First-principles data

Formula & Symmetry & Functional & Remark & Average volume per atom [Å^3/atom] & experiment \\
\hline
KHS & Cmcm & HSE06 & - & 23 & - \\
LaNiZn & P-62m & MS-B86bl & - & 20 & - \\
Ti3Ta3GeSi2 & P-62m & vdW-DF2 & - & 17 & - \\
Ga2AlAs3 & I-4m2 & r²SCAN & - & 23 & - \\
La3Ag3In & P-1 & r²SCAN & - & 28 & - \\
Ta4NbIr5 & P4/mmm & PBEsol & - & 16 & - \\
alpha-cristobalite GeO2 & P41212 & MACE-MPA-0 (machine-learned potential) & - & 16 & GeO2 (P42/mnm): volume 9.20 Å³/atom (diffraction) \\
CaSiSeO6 & P312 & MACE-MPA-0 (machine-learned potential) & - & 11 & - \\
TaRhNi4 & F-43m & r2SCAN+rVV10 & - & 12 & - \\
YRh2Zn2 & P4/mbm & PET-MAD-S 1.6 (machine-learned potential) & - & 16 & - \\
Pd4AsN7 & R3 & r²SCAN & - & 12 & - \\
InAl3P2Sb2 & P3m1 & r²SCAN & - & 26 & - \\
Hf6Sb2As & P-62m & PBEsol & - & 20 & - \\
PtAgCu2 & P4/mmm & r²SCAN & - & 14 & - \\
CaAu4Ag2 & I4/mmm & PBEsol & - & 19 & - \\
ordered Sr0.5Ca0.5Se0.5S1.5 & Aem2 & SevenNet-l3i5 (machine-learned potential) & - & 24 & - \\
CuHg2GaTeS3 & Cm & PBEsol & - & 24 & - \\
Nb5Au & P-1 & PBEsol & - & 17 & - \\
ordered MgPbSe1.5Te0.5 & P1 & PBEsol & doubtful: it relaxed to a cell whose proportions differ from the given one's by over 8% & 26 & - \\
ordered Hf0.25Zr0.25Ti0.5NbGe & Amm2 & MACE-MPA-0 (machine-learned potential) & - & 18 & - \\
pretulite (ScPO4) & - & PBEsol & - & 10 & volume 10.43 Å³/atom (diffraction) \\
VB & P21/m & r²SCAN & - & 9 & VB (Cmcm): volume 9.16 Å³/atom (295 K, diffraction) \\
HfZr2Pt2NiAl3 & Amm2 & r²SCAN & - & 17 & - \\
Ti2MoN3 & P4/mmm & PBEsol & - & 11 & - \\